Computed values

| Formula | Symmetry | Case | Theory | Remark | Result | observed |
|---|---|---|---|---|---|---|
| Cd₅MgSe₆ | R3 | - | HISS+SOC | - | theoretical energy band gap 2.1 eV | - |
| PtTa | P4/nmm | -3% biaxial strain in the (100) plane | WC | - | DOS within ~0.2 eV of EF 0.513 states/eV per atom; mean Fermi velocity ⟨vF⟩ 5.209 10⁵ m/s | - |
| BiSr₂F₂ | I4/mmm | - | DFT (PBEsol) | - | bulk modulus 46 GPa | - |
| ReK₂RbO₄ | I4̄ | -1.6% biaxial strain in the (001) plane | r2SCAN meta-GGA | without LO-TO splitting | maximum zone-center phonon frequency (no LO-TO splitting) 870 cm^-1 | - |
| AlIn₂Sb₃ | P3m1 | on the lattice of In2GaSb3 | HSE06 hybrid DFT | - | theoretical energy band gap 0.8 eV | - |
| Mn₂Sr₂OTe₂F₂ | I4/mmm | -1.5% uniaxial strain along [110], other dimensions held | PBEsol+DMFT | - | highest long-lived on-site d-electron moment in the paramagnetic (PM) phase 4.781 Bohr magnetons; largest instantaneous d-shell moment m_inst 4.804 Bohr magnetons | - |
| zinc-blende AlSb | - | - | HSE06 hybrid DFT | doubtful: it includes the strain energy of another functional's geometry | heat of formation -0.3 eV/atom | formation enthalpy -50.2 kJ/mol |
| CaH₂ | Fm3̄m | - | PBEsol+D3 | - | heat of formation -0.7 eV/atom | CaH2 (Pnma): formation enthalpy -186.2 kJ/mol (298 K) |
| ZnLa₂Ca | P4/mmm | +0.8% biaxial strain in the (100) plane | r²SCAN+SOC | - | average volume per atom 34 Å³ per atom | - |
| ScLi₂O₂F | P3̄m1 | - | DFT (PBEsol) | doubtful | hole effective mass mh* harmonically averaged over directions 1.050 m_e | - |
| Ru₂ZrHfSb₂ | P4̄m2 | - | r2SCAN meta-GGA | - | average volume per atom 21 Å³ per atom | - |
| beta-Sn | - | +1.5% uniaxial strain along [100] | r2SCAN meta-GGA | - | average volume per atom 28 Å³ per atom | unstrained Sn (I41/amd): volume 27.06 Å³/atom (298 K, diffraction) |
| AuCu7 | Fm-3m | - | PET-OMat-S (machine-learned potential) | - | min. optical phonon freq. at Γ (imag. as negative) 80.44 cm^-1 | - |
| Ca₂SiO₄ | P2₁/m | - | DFT-LDA | doubtful | min. optical phonon freq. at Γ (imag. as negative) -119.9 cm^-1 | - |
| ZrNbSe2Te2 | P2/m | - | rev-vdW-DF2 | - | min. optical phonon freq. at Γ (imag. as negative) 91.94 cm^-1 | - |
| TiCs₂F₆ | Fm3̄m | - | vdW-DF2 | - | average volume per atom 21 Å³ per atom | TiCs2F6 (P-3m1): volume 18.59 Å³/atom (295 K, diffraction) |